Calculated properties

According to r2SCAN+D3(BJ), PtSnTe$_{3}$S in P3m1, #156 (uniaxial strain ε = -1% along [11-20]) has an atomic volume of 26.2 Å3/atom.

According to MS-PBEl, HfTe in I4$_{1}$md, #109 has an atomic volume of 23.0 Å3/atom.

At the MEAM (force field) level, CoNi3Mn4 in Im-3m shows an atomic volume of 11.6 Å3/atom.

According to SG4, Mo$_{6}$Sn$_{2}$O in Fm-3m, #225 has an atomic volume of 15.2 Å3/atom.

According to DFT-HSE06, CaLaNiCu in Amm2, #38 has an atomic volume of 23.8 Å3/atom.

At the DFT-PBEsol level, antiperovskite Sc$_{3}$InN in Pm-3m, #221 (uniaxial strain ε = -3.6% along [110]) shows an atomic volume of 16.8 Å3/atom. As measured, unstrained Sc3InN (Pm-3m) has a volume of 17.60 Å³/atom (diffraction).

According to AM05, Ca3La3As2PS3 in Cm has an atomic volume of 25.9 Å3/atom.

According to DFT-HSE06, PbCd$_{3}$SeTe$_{3}$ in Pmm2, #25 has an atomic volume of 36.5 Å3/atom.

At the DFT-PBEsol level, LiAlC in F-43m shows an atomic volume of 9.7 Å3/atom.

According to DFT (LDA), AgAuS2 in C2/m (+2% uniaxial strain along [100]) has an atomic volume of 18.6 Å3/atom.

According to DFT-r2SCAN, MgPtP in P-6m2, #187 has an atomic volume of 17.0 Å3/atom.

At the DFT (LDA) level, YAg$_{2}$Si$_{2}$ in I4/mmm, #139 shows an atomic volume of 17.4 Å3/atom.

At the r2SCAN+rVV10 level, BaCa2O3 in Immm shows an atomic volume of 16.1 Å3/atom.

According to DFT-PBEsol, RbAgPbF$_{6}$ in P312, #149 has an atomic volume of 20.5 Å3/atom.

According to DFT-r2SCAN, PtCuNi$_{2}$ in P4/mmm, #123 has an atomic volume of 12.1 Å3/atom.

According to DFT-PBEsol, CuPt-ordered GaAlAs$_{2}$ has an atomic volume of 22.8 Å3/atom.